monoclinic SrC2N2S2 (C2/c); DFT-PBEsol; volume per atom 18.5 A^3/atom; vs experimental value: volume 19.12 Å³/atom (diffraction)